Calculated properties

We ran DFT-PBE on trigonal Co2NiGa3 in No. 164 and found that its volume is 12.2 Å³/atom.
When Na2SiTeO6 in P-1 is calculated with DFT-r2SCAN, the volume is 11.4 Å³/atom.
Experiment gives AlF3 (R-3c) a volume of 10.90 Å³/atom (diffraction). We ran r²SCAN+rVV10 on cubic AlF3 in No. 221 and found that its volume is 11.6 Å³/atom.
We ran DFT-PBE on orthorhombic CsAu2Ge2 in No. 63 and found that its volume is 29.7 Å³/atom.
When orthorhombic LuSI in No. 59 is calculated with r²SCAN+rVV10, the volume is 32.1 Å³/atom.
When rhombohedral NaLuO2 in No. 166 is calculated with DFT-r2SCAN, the volume is 13.1 Å³/atom.
When trigonal Cs2PbB6O12 in No. 147 is calculated with r²SCAN+rVV10, the volume is 14.9 Å³/atom.
When YNbN2Br2 in P2/c is calculated with r²SCAN+rVV10, the volume is 21.9 Å³/atom.
When cubic Sr2MnZrO6 in No. 225 is calculated with r²SCAN+U, the volume is 12.4 Å³/atom.
We ran DFT-r2SCAN on CaMg2Al20 in Cmcm and found that its volume is 17.8 Å³/atom.
Experimentally, BiSCl (Pnma) has a volume of 25.79 Å³/atom (diffraction). We ran r²SCAN+rVV10 on demicheleite-(Cl) (BiSCl) and found that its volume is 26.4 Å³/atom.
When orthorhombic MnNiP in No. 62 is calculated with DFT-r2SCAN, the volume is 11.9 Å³/atom.
When monoclinic LaThB2C2 in No. 12 is calculated with DFT-r2SCAN, the volume is 16.1 Å³/atom.
As measured, Mg3(BO3)2 (Pnnm) has a volume of 9.29 Å³/atom (diffraction). When rhombohedral Mg3(BO3)2 in No. 167 is calculated with DFT-r2SCAN, the volume is 9.2 Å³/atom.
We ran r²SCAN+rVV10 on tetragonal Cs2YbCl4 in No. 139 and found that its volume is 34.7 Å³/atom.
When orthorhombic LaIn2 in No. 74 is calculated with r²SCAN+rVV10, the volume is 28.0 Å³/atom.
When orthorhombic BiCoO3 in No. 62 (spin polarization neglected) is calculated with r²SCAN+U, the volume is 10.9 Å³/atom.
When LiAlS2 in F-43m is calculated with DFT-r2SCAN, the volume is 19.6 Å³/atom.
When CaFe2Si2 in I4/mmm is calculated with DFT-r2SCAN, the volume is 15.8 Å³/atom.
We ran DFT-r2SCAN on tetragonal Ag3Te2 in No. 129 and found that its volume is 26.2 Å³/atom.
When orthorhombic Li2Ca2O3 in No. 71 is calculated with DFT-r2SCAN, the volume is 12.0 Å³/atom.
When tetragonal K5Ir4Zn2As6 in No. 139 is calculated with r²SCAN+rVV10, the volume is 22.4 Å³/atom.
We ran DFT-r2SCAN on tetragonal ThOsIrP2 in No. 129 and found that its volume is 16.7 Å³/atom.
When Lu2Ge2O7 (P41212) is measured, the volume is 12.57 Å³/atom (diffraction). We ran DFT-r2SCAN on cubic Lu2Ge2O7 and found that its volume is 10.7 Å³/atom.
When Ac2IF5 in P-3m1 is calculated with DFT-r2SCAN, the volume is 20.0 Å³/atom.
When ZrNCl (R-3m) is measured, the volume is 17.29 Å³/atom (diffraction). When β-ZrNCl is calculated with r²SCAN+rVV10, the volume is 17.3 Å³/atom.
We ran DFT-r2SCAN on chalcopyrite CuBSe2 and found that its volume is 16.9 Å³/atom.
When rhombohedral SnGeO3 in No. 148 is calculated with vdW-DF-cx, the volume is 14.8 Å³/atom.
We ran r²SCAN+rVV10 on orthorhombic Ac2RuIn in No. 59 and found that its volume is 30.6 Å³/atom.
We ran DFT-r2SCAN on hexagonal Pt2PbSn in No. 187 and found that its volume is 21.2 Å³/atom.
When YNiTl in P-62m is calculated with DFT-r2SCAN, the volume is 20.4 Å³/atom.
Experiment gives BaAgBi (P63/mmc) a volume of 32.39 Å³/atom (diffraction). We ran DFT-r2SCAN on tetragonal BaAgBi in No. 129 and found that its volume is 33.2 Å³/atom.